## YTlOSe (Pmm2)
GGA-PBEsol results
electron effective mass m*: 0.43 m_e

## NbMoSe4 (P-6m2)
LDA results
average volume per atom: 20.3 Å³ per atom

## BInP2 (P-4m2)
PET-MAD-S 1.6 (machine-learned potential) results
VRH shear modulus G: 58.20 GPa
aggregate Young's modulus Y (VRH): 146.7 GPa
stiffness matrix element C11: 176.2 GPa
stiffness matrix element C12: 45.27 GPa
stiffness matrix element C13: 69.02 GPa
stiffness matrix element C33: 205.8 GPa

## MoTe2, 2D slab, bilayer, parallel stacking, Te above a hollow site
GGA-PBE results
calculated direct band gap: 1.038 eV

## SnBiSbTe4, 2D slab
HSE06@PBE results
calculated direct band gap: 1.074 eV

## MoO3 (P4/nmm)
GGA-PBEsol results
average volume per atom: 14.0 Å³ per atom
expt.: MoO3 (Pnma): volume = 12.69 Å³/atom (diffraction)

## Mg2ZnCdHg2Te6 (Pmn2_1), SL with (m, n) = (2, 2)
GGA-PBEsol results
hole conductivity effective mass (directional harmonic mean): 0.167 m_e

## La2Pt2SiGe (Imm2), SL with (m, n) = (1, 1)
r²SCAN+rVV10 results
remark: doubtful: it includes the strain energy of another functional's geometry
ΔE_f: -1.24 eV atom⁻¹

## CoIrNi2Cu4 (Pm), SL with (m, n) = (1, 1)
GGA-PBE results
mean Co–neighbor distance (12 nearest neighbors): 2.572 Å
mean Ir–neighbor distance (12 nearest neighbors): 2.579 Å

## KLiClI (R3m)
PW91 results
remark: doubtful: it includes the strain energy of another functional's geometry
ΔE_f: -1.65 eV atom⁻¹

## GeBi2SeTe3, sheet
PET-OMat-S (machine-learned potential) results
remark: doubtful: it includes the strain energy of another functional's geometry
ΔE_f: -0.21 eV atom⁻¹

## ZrSSe, 2D slab
LDA results
ΔE_f: -1.46 eV atom⁻¹